Computed values

At the DFT (r2SCAN) level, Mn2Y2O7 (Fd-3m) shows a magnetization M of 0.5 μB/atom. Experiment gives it a saturation moment per atom of 0.4818 μB (powder, 5 K, magnetization versus field).

According to r2SCAN+rVV10, Ba40MoCBi15O15 (Cm) has a magnetization M of 0.0 μB/atom.

At the DFT (r2SCAN) level, Cd3CaS4 (Pm-3m) shows a magnetization M of 0.0 μB/atom.

According to hybrid DFT (HSE06), Ga2AgNaO4 (P21) has a magnetization M of 0.0 μB/atom.

According to DFT (r2SCAN), Ni8LaP24 (Pm-3) has a magnetization M of 0.0 μB/atom.

At the DFT (r2SCAN) level, La12Pd24Zn8Ga (Pm-3m) shows a magnetization M of 0.0 μB/atom.

According to hybrid DFT (HSE06), TiGd3O5N (Cmc21) (remark: the magnetic order is undecided) has a magnetization M of 0.0 μB/atom.

At the DFT (r2SCAN) level, RuPtSrKO6 (P21/m) shows a magnetization M of 0.0 μB/atom.

At the DFT (r2SCAN) level, Rh3LiO6 (P2/m) (remark: the magnetic order is undecided) shows a magnetization M of 0.1 μB/atom.

At the DFT (r2SCAN) level, SnGe2O6 (P42/mnm) shows a magnetization M of 0.0 μB/atom.

At the hybrid DFT (HSE06) level, AgInS2O8 (C2/m) shows a magnetization M of 0.0 μB/atom.

At the r2SCAN+rVV10 level, NiTeSe (P3m1) shows a magnetization M of 0.0 μB/atom.